Simulation summary

Calculations on Co6H in P-3m1 with r2SCAN meta-GGA yield an E_form of 0.04 eV per atom. Calculations on BaSn3O4 in P-62c with r²SCAN+rVV10 yield an E_form of -1.92 eV per atom. With r²SCANh, we obtain for Bi17In6GaO36 in P1 an E_form of -1.36 eV per atom. Calculations on V6Si5 in Ibam with r2SCAN meta-GGA yield an E_form of -0.57 eV per atom. In experiments on V6Si5 (Ibam), the formation enthalpy is -557 kJ/mol (give or take 0.021). Calculations on MgNiGe in Pnma with OFR2 yield an E_form of -0.37 eV per atom. Calculations on NbRu in Immm (no spin) with r2SCAN meta-GGA yield an E_form of -0.31 eV per atom. With r2SCAN meta-GGA, we obtain for Hf15TcO32 in P1 an E_form of -3.65 eV per atom. With r2SCAN meta-GGA, we obtain for Hg5Se4S in R3m an E_form of -0.24 eV per atom. Calculations on Ca5Cr3O12 in Pnma with r2SCAN meta-GGA yield an E_form of -2.76 eV per atom. With r²SCAN+rVV10, we obtain for CsNaS3 in Cmc21 an E_form of -0.91 eV per atom. Calculations on W54N in P4/mmm (no spin) with r2SCAN meta-GGA yield an E_form of 0.03 eV per atom. Calculations on Ni15CuSi24 in P3m1 with r2SCAN meta-GGA yield an E_form of -0.35 eV per atom. With r2SCAN meta-GGA, we obtain for In32As32F in R3m (no spin) an E_form of -0.19 eV per atom. With r2SCAN meta-GGA, we obtain for BaGa2Se4 in Cccm an E_form of -1.28 eV per atom. Calculations on Th2S3-type Ti2O3 with HSE06 hybrid DFT yield an E_form of -3.01 eV per atom. When Ti2O3 (trigonal, R-3c) is measured, the formation enthalpy is -1521 kJ/mol (298 K). Calculations on Zr2Be2Zn in P4/mbm with r2SCAN meta-GGA yield an E_form of -0.27 eV per atom.